Simulation summary

- rhombohedral PbAu<sub>3</sub>O<sub>6</sub> in R-3: r2SCAN formation energy -0.33 eV per atom
- rhombohedral B<sub>6</sub>P in R-3m, carriers: electrons: HSE06 electron mass in HSE06, in the lightest direction 0.25 mₑ, electron mass in HSE06, in the heaviest direction 0.48 mₑ, assured density-of-states mass of the electrons in HSE06 0.94 mₑ, complexity factor of the electrons in HSE06 4.2, assured complexity factor of the electrons in HSE06 4.2, least vertical distance from the electrons' band to the next, near its edge, in HSE06 1.33 eV
- monoclinic ordered IrSb<sub>0.125</sub>As<sub>2.875</sub> in Pm: r2SCAN shear modulus 95 GPa, Young's modulus 233 GPa
- orthorhombic SrGa<sub>2</sub>Se<sub>4</sub> in Cccm: HSE06 theoretical least direct gap 2.88 eV
- monoclinic BaGa<sub>4</sub>O<sub>7</sub> in C2/c: HSE06 net magnetic moment 0.00 μB per atom
- orthorhombic YVO<sub>3</sub>: r2SCAN+U volume 11.3 Å³ per atom [experiment: volume 11.14 Å³/atom (diffraction)]
- tetragonal VMo<sub>2</sub>O<sub>6</sub> in P4<sub>2</sub>/mnm: r2SCAN+rVV10 bulk modulus 271 GPa
- GaAl2P3 in Cc, Be on Al's site: the study of a defect (r2SCAN, against HSE06's band edges) dopant's formation energy in mid-gap 0.29 eV
- orthorhombic La<sub>4</sub>Sn<sub>5</sub>Si<sub>2</sub> (111) surface in Pmm2: r2SCAN surface energy 0.71 J/m²
- cubic HfNi<sub>4</sub>Pd (311) surface in F-43m: r2SCAN surface energy 2.40 J/m²
- tetragonal Mg<sub>4</sub>Hg<sub>3</sub>Ga (110) surface in P4/mmm: the study of adsorption in BEEF-vdW (on RPBE's structures) spread of the adsorption energy of Cl over BEEF-vdW's ensemble 0.24 eV
- monoclinic MnGa<sub>15</sub>Bi<sub>8</sub>P<sub>8</sub> in C2: r2SCAN+rVV10 formation energy -0.18 eV per atom